DFT results

r2SCAN gives ordered Cd₀.₃₇₅Zn₀.₆₂₅S₀.₅Se₀.₅ in #156 a formation energy from the elements of -0.83 eV/atom. HSE06 gives CoAg in R-3m (-0.8% biaxial strain in the (0001) plane) a computed band gap of 0.00 eV. r2SCAN predicts that MnB₄ in #58 (uniaxially strained by +2.25% along [100], zero transverse strain) has a DOS within ~0.2 eV of E_F of 0.118 states/eV per atom, a spin polarization ratio near the Fermi energy of -19.67 %, a maximum site-projected spin moment of 0.710 μ_B, a strain energy of 5.873 meV per atom and an axial stress under uniaxial loading (tensile positive) of 11.67 GPa. MACE-MPA-0 (machine-learned potential) predicts that Ga₇P₃As₄ in #160 has a C44 of 34.64 GPa, a ν (Hill average) of 0.274, a theoretical Vickers hardness (H_v, empirical model) of 5.857 GPa, a polycrystalline P-wave velocity of 5.173 km/s, a speed of sound (shear waves, polycrystal) of 2.885 km/s and a Debye temperature Θ_D from the average sound velocity of 339.2 K. LDA predicts that Li2Ga2S3Te in C2 has a hole effective mass (harmonic mean over directions) of 0.520 m0. rVV10 gives C10H10Br6IN2P in C2/m a computed band gap of 0.17 eV. r2SCAN predicts that Li₁₀GeP₂S₁₂ in #105 has a hole effective mass (harmonic mean over directions) of 2.675 m0. PET-OMat-S (machine-learned potential) gives SrMg₂Ni in #63 (remark: without LO-TO splitting) a top zone-centre optical mode of 253 cm-1. PBEsol predicts that ZrTi2Pt2NiGe3 in P1 (P1 order with 50% unlike pairs) has an energy relative to the ordered Cm structure of -2.181 meV per atom. MACE-MPA-0 (machine-learned potential) predicts that Sc₅Sb in #65 has a formation energy from the elements of -0.32 eV/atom. SOGGA predicts that wurtzite HgS has a volume of 25.2 Å^3/atom. When HgS (F-43m) is measured, the volume is 25.05 Å³/atom (diffraction). GLLB-SC gives ordered Ge₁.₅Si₁.₅N₄ in #146 ([0001] axis strained uniaxially by -3%) a hole effective mass (harmonic mean over directions) of 1.573 m0. r2SCAN gives IrPb in P63/mmc a volume of 21.1 Å^3/atom. In experiments on IrPb (P63/mmc), the volume is 19.21 Å³/atom (diffraction). TPSS gives Ti₂MoSi₂ in #127 a DOS within ~0.2 eV of E_F of 0.414 states/eV per atom. PBEsol+D3(BJ) gives MgSnF₆ in #149 a formation energy from the elements of -2.94 eV/atom. optB88-vdW+SOC predicts that Ba₂MnMoO₆ in #225 has a maximum site-projected spin moment of 3.532 μ_B and a maximum absolute m_orb over all atomic sites of 0.016 μ_B. In the lab, Ba2MnMoO6 (Fm-3m) shows an ordered moment of 4.04 μB (cubic rock-salt-ordered double perovskite, powder, for Mn, neutron diffraction).